Calculated properties

We ran PBEsol on tetragonal Ti4MoCu3 in P4/mmm (-1.6% [100] uniaxial strain) and found that its computed band gap is 0.0 eV. We ran r2SCAN on Sc3In in Pm-3m and found that its elastic constant C44 is 43.22 GPa, its Poisson's ratio (Hill average) is 0.279, its longitudinal speed of sound in a polycrystal is 4.921 km/s, its transverse speed of sound in a polycrystal is 2.725 km/s and its elastic Debye temperature is 317.1 K. When Sc3In (P63/mmc) is measured, the Debye temperature is 343 K (from elastic constants, sound velocity). When hexagonal Cr6CoNi in P-6m2 is calculated with MEAM (force field), the volume is 12 Å³ per atom. We ran PET-OMAD-S (machine-learned potential) on EuGe2-type BaSi2 and found that its energy of formation is -0.4 eV per atom. When BaSi2 (Pnma) is measured, the formation enthalpy is -140 kJ/mol (powder, Knudsen effusion vapour pressures).